Simulation summary

* Sn2Ge2Pb3 (space group R3m, #160): DFT (PBEsol) atomic volume 33.8 Å^3/atom
* platinum lead silicide Pt10PbSi (space group Pmmm, #47): DFT (PBEsol) atomic volume 15.4 Å^3/atom
* LuNi5 intermetallic (space group P6/mmm, #191): r2SCAN meta-GGA atomic volume 12.9 Å^3/atom; vs expt.: volume 13.39 Å³/atom (diffraction)
* PtNi4 intermetallic (space group I4/mmm, #139), spins ferromagnetic: DFT-LDA atomic volume 11.1 Å^3/atom
* C10H14O4Pt (space group P-1), at 4 GPa: HSE06+D3 atomic volume 7.8 Å^3/atom; vs expt.: C10H14O4Pt (P-1) at ambient pressure: volume 9.54 Å³/atom (200 K, diffraction)
* ZrPt5Cu2 intermetallic (space group I4/mmm, #139): DFT (PBEsol) atomic volume 14.6 Å^3/atom
* antimony oxybromide (SbOBr) (space group P4/nmm, #129): rev-vdW-DF2 atomic volume 20.0 Å^3/atom
* cubic perovskite cesium magnesium fluoride, started as I4/mcm: DFT-LDA atomic volume 13.8 Å^3/atom
* K2Sb2TeSe3 (space group P1, #1): HSE06 hybrid DFT atomic volume 36.2 Å^3/atom
* K5PdAgO2 (space group P4/mmm), -1% uniaxial strain along [001]: HSE06 hybrid DFT atomic volume 29.4 Å^3/atom
* Au5AgP (space group P4/mmm): r2SCAN meta-GGA atomic volume 17.9 Å^3/atom
* TlSe-type InGaSe2, at 2 GPa: HSE06 hybrid DFT atomic volume 24.6 Å^3/atom
* Al4NP2As (space group P3m1, #156): PET-MAD-S 1.6 (machine-learned potential) atomic volume 18.4 Å^3/atom
* C4H7BrINS2 (space group Cc, #9), at 3 GPa: PET-OMAD-S+D3(BJ) (machine-learned potential) atomic volume 11.2 Å^3/atom; vs expt.: C4H7BrINS2 (Cc) at ambient pressure: volume 14.56 Å³/atom (293 K, diffraction)
* Fe6In2SnPb3 intermetallic (space group Imm2, #44), at 3 GPa: r2SCAN meta-GGA (remark: not the ground state) atomic volume 18.8 Å^3/atom
* C14H4S12 (space group P-1, #2), -3% biaxial strain in the (001) plane: rVV10 atomic volume 14.7 Å^3/atom; vs expt.: unstrained C14H4S12 (P-1): volume 15.67 Å³/atom (292 K, diffraction)